Computed values

PBE predicts that Lu2CdO4 (Fd-3m) has a computed least direct gap of 1.98 eV.
HSEsol gives orthorhombic Ba3Cs2GeCl4 (Immm, No. 71) a computed least direct gap of 0.45 eV, a density of 3.95 g/cm³ and an energy above competing phases of 29 meV/atom.
HSE06 predicts that calcite CaCO3 (R-3c, No. 167) has a computed least direct gap of 7.33 eV.
HSE06 predicts that tetragonal LaTlS4 (P4/nbm, No. 125) has a computed least direct gap of 2.54 eV.
HSE06 gives orthorhombic AlAsO4 (Cmcm, No. 63) a computed least direct gap of 5.09 eV.
HSE06 predicts that tetragonal Zn3CdTe4 (I-42m, No. 121) has a computed least direct gap of 1.93 eV, a density of 5.57 g/cm³ and an energy above competing phases of 6 meV/atom.
r²SCAN+rVV10 gives PaI3 (P63/mmc) a computed least direct gap of 0.83 eV.
HSE06 predicts that hexagonal CuB9N9I (P-6, No. 174) has a computed least direct gap of 3.04 eV.
PBE predicts that RbEuGdF6 (P-3) has a computed least direct gap of 0.10 eV.
PBE gives tetragonal NaClF2 (I-4m2, No. 119) a computed least direct gap of 3.09 eV.
r2SCAN gives tetragonal AlNa2BO4 (I-4, No. 82) a computed least direct gap of 5.62 eV.
PBE gives tetragonal TlCs4IBr4 (I4/m, No. 87) a computed least direct gap of 3.59 eV.
HSE06 predicts that LiScGe2O6 (R3) has a computed least direct gap of 4.97 eV.
HSE06 predicts that Cs2CuAuI6 (I4/mmm) has a computed least direct gap of 1.10 eV.
HSEsol predicts that NaMoS2 (P-1) has a computed least direct gap of 1.48 eV, a density of 4.53 g/cm³ and an energy above competing phases of 9 meV/atom.
HSE06 predicts that orthorhombic BaIBr (Pnma, No. 62) has a computed least direct gap of 4.44 eV. When BaIBr (Pnma) is measured, the band gap is 5.58 eV (measured exciton peak).
r2SCAN predicts that monoclinic Hf2Y2O7 (Cc, No. 9) has a computed least direct gap of 4.94 eV.
HSE06 gives trigonal BeGeN2 (P-3m1, No. 164) a computed least direct gap of 3.92 eV. In experiments on BeGeN2 (Pmc21), the band gap is 4.9 eV (powder, diffuse reflectance).
HSE06 predicts that Pt2BPS2 (P21) has a computed least direct gap of 1.42 eV, a density of 9.53 g/cm³ and an energy above competing phases of 157 meV/atom.
HSE06 gives rhombohedral CuBa2O2Cl (R-3m, No. 166) a computed least direct gap of 3.88 eV.
PBE gives α-SnO (P4/nmm) a computed least direct gap of 1.93 eV. Experimentally, it has a smallest direct gap of 2.5 eV.
r2SCAN gives rhombohedral BiRbO3 (R-3, No. 148) (spin polarisation off) a computed least direct gap of 1.87 eV.
HSE06 gives orthorhombic BiLaO2Te (Cmcm, No. 63) a computed least direct gap of 1.96 eV.
HSE06 gives monoclinic Na2PO3 (C2/m, No. 12) a computed least direct gap of 6.64 eV.
HSE06 predicts that orthorhombic AuCsO (Cmcm, No. 63) has a computed least direct gap of 2.83 eV.
HSE06 predicts that tetragonal LuOBr (P4/nmm, No. 129) has a computed least direct gap of 5.69 eV, a density of 6.87 g/cm³ and an energy above competing phases of 15 meV/atom.
HSE06 predicts that tetragonal Mn3Mg2Li2As4 (I-42m, No. 121) has a computed least direct gap of 1.75 eV.
r²SCAN0 gives cubic Rb2SiF6 (Fm-3m, No. 225) a computed least direct gap of 10.99 eV, a density of 3.55 g/cm³ and an energy above competing phases of -89 meV/atom. In experiments on Rb2SiF6 (Fm-3m), the density is 3.332 g/cm³.
HSE06 predicts that orthorhombic Cu2K2GeS4 (I222, No. 23) has a computed least direct gap of 2.32 eV, a density of 3.30 g/cm³ and an energy above competing phases of 38 meV/atom.
r²SCANh gives CsAcSnO4 (I4mm) a computed least direct gap of 4.25 eV, a density of 7.79 g/cm³ and an energy above competing phases of 119 meV/atom.
HSE06 predicts that orthorhombic Ra2SrO6 (Immm, No. 71) has a computed least direct gap of 4.07 eV, a computed band gap with spin-orbit coupling of 4.08 eV, a density of 7.04 g/cm³ and an energy above competing phases of 31 meV/atom.
r2SCAN gives rhombohedral MgSr2PoO6 (R-3, No. 148) a computed least direct gap of 1.88 eV.